Simulation summary

Calculations on VMo₂PtTe₈ in P2/m, no. 10 with rev-vdW-DF2 yield a lattice parameter a of 6.368 angstrom, a b of 3.657 angstrom, a c-axis length of 13.36 angstrom, a mass density of 7.783 g/cc, a mean nearest-neighbour distance of 2.728 angstrom and a cell angle beta (conventional cell) of 90.14 °. With r²SCAN, we obtain for Pb7Bi2 in P-31m (-1.6% biaxial strain in the (0001) plane) (remark: doubtful: the k-mesh, or the interpolation on it, may be too coarse) a lattice parameter a of 6.107 angstrom, a c-axis length of 8.598 angstrom, a mean nearest-neighbour distance of 3.501 angstrom, a shortest bond length from Pb to its first coordination sphere of 3.501 angstrom and a longest Pb bond length in the first coordination shell of 3.544 angstrom. With r²SCAN, we obtain for ordered Cd₀.₅Zn₀.₅O in I4̄2d, no. 122 a lattice parameter a of 4.884 angstrom, a c-axis length of 9.366 angstrom, a mass density of 6.238 g/cc and a mean nearest-neighbour distance of 2.034 angstrom. With r²SCAN, we obtain for La₃CoAlS₇ in P6₃, no. 173 (spins ferromagnetic) a lattice parameter a of 10.12 angstrom, a c-axis length of 6.161 angstrom, a mass density of 4.419 g/cc and a mean nearest-neighbour distance of 2.464 angstrom. Calculations on TiNiO3 in R3c with r²SCAN (remark: not the ground state) yield a lattice parameter a of 5.011 angstrom, a c-axis length of 13.81 angstrom, a mass density of 5.126 g/cc and a mean nearest-neighbour distance of 1.896 angstrom. When TiNiO3 (hexagonal, R-3) is measured, the density is 5 g/cm³ (298 K). When TiNiO3 (R3c) is measured, a = 5.039, c = 13.84 Å (film, high-resolution X-ray diffraction). With HSE06+D3, we obtain for C12H4F4Cl2Se2 in P-1 (-1% uniaxial strain along [010]) a lattice parameter a of 6.095 angstrom, a b of 7.340 angstrom, a c-axis length of 8.017 angstrom, a mass density of 2.234 g/cc, a mean nearest-neighbour distance of 1.336 angstrom and a shortest bond length from C to its first coordination sphere of 1.082 angstrom. Calculations on NaLiRu2O6 in C2 with r²SCAN yield a lattice parameter a of 5.038 angstrom, a b of 8.573 angstrom, a c-axis length of 5.256 angstrom, a mass density of 4.929 g/cc, a mean nearest-neighbour distance of 1.975 angstrom and a cell angle beta (conventional cell) of 103.2 °. With rev-vdW-DF2, we obtain for HfZr₂TaSe₈ in P2/m, no. 10 a lattice parameter a of 6.376 angstrom, a b of 3.674 angstrom, a c-axis length of 12.34 angstrom, a mass density of 6.745 g/cc, a mean nearest-neighbour distance of 2.651 angstrom and a cell angle beta (conventional cell) of 90.08 °. Calculations on TaNb₂WSe₈ in P6̄m2, no. 187 with r2SCAN+rVV10 yield a lattice parameter a of 3.421 angstrom, a c-axis length of 26.06 angstrom, a mass density of 7.432 g/cc and a mean nearest-neighbour distance of 2.583 angstrom. With PBEsol, we obtain for PbFCl-type LaSF (-0.5% biaxial strain in the (001) plane) a lattice parameter a of 3.985 angstrom, a c-axis length of 6.939 angstrom, a mass density of 5.726 g/cc, a mean nearest-neighbour distance of 2.672 angstrom, a shortest bond length from La to its first coordination sphere of 2.554 angstrom and a longest La bond length in the first coordination shell of 2.554 angstrom. As measured, unstrained LaSF (PbClF type, P4/nmm) has a = 4.02, c = 6.99 Å. As measured, unstrained LaSF (tetragonal PbFCl type, P4/nmm) has a density of 5.54 g/cm³ (298 K, directly measured, not X-ray). Calculations on Ag2CdSnTe4 in I-42m (-2% uniaxial strain along [001]) with r²SCAN yield a lattice parameter a of 6.507 angstrom, a c-axis length of 12.77 angstrom, a mass density of 5.879 g/cc, a mean nearest-neighbour distance of 2.785 angstrom, a shortest bond length from Ag to its first coordination sphere of 2.770 angstrom and a longest Ag bond length in the first coordination shell of 2.770 angstrom. Calculations on MnB₄ in Immm, no. 71 (+1.2% biaxial strain in the (100) plane) with PBEsol yield a lattice parameter a of 2.917 angstrom, a b of 4.644 angstrom, a c-axis length of 5.411 angstrom, a mass density of 4.448 g/cc, a mean nearest-neighbour distance of 1.792 angstrom and a shortest bond length from B to its first coordination sphere of 1.723 angstrom. When unstrained MnB4 (monoclinic) is measured, the density is 4.45 g/cm³ (theoretical density). With r²SCAN, we obtain for HgSnBi₂ in Fm3̄m, no. 225 a lattice parameter a of 7.724 angstrom, a mass density of 10.63 g/cc, a mean nearest-neighbour distance of 3.345 angstrom, a shortest bond length from Sn to its first coordination sphere of 3.345 angstrom and a longest Sn bond length in the first coordination shell of 3.345 angstrom. With r2SCAN+D3(BJ), we obtain for Sn3Pt2Se10 in P-3m1 (-2% biaxial strain in the (0001) plane) a lattice parameter a of 3.709 angstrom, a c-axis length of 29.82 angstrom, a mass density of 7.177 g/cc, a mean nearest-neighbour distance of 2.612 angstrom, a shortest bond length from Sn to its first coordination sphere of 2.680 angstrom and a longest Sn bond length in the first coordination shell of 2.683 angstrom. Calculations on GaAlSe₃ in Cmc2₁, no. 36 with r2SCAN+D3(BJ) yield a lattice parameter a of 3.779 angstrom, a b of 19.47 angstrom, a c-axis length of 6.177 angstrom, a mass density of 4.876 g/cc, a mean nearest-neighbour distance of 2.410 angstrom and a shortest bond length from Al to its first coordination sphere of 2.504 angstrom. With PBE+U, we obtain for RbCoF₃ in P3̄m1, no. 164 a lattice parameter a of 6.004 angstrom and a c-axis length of 14.68 angstrom.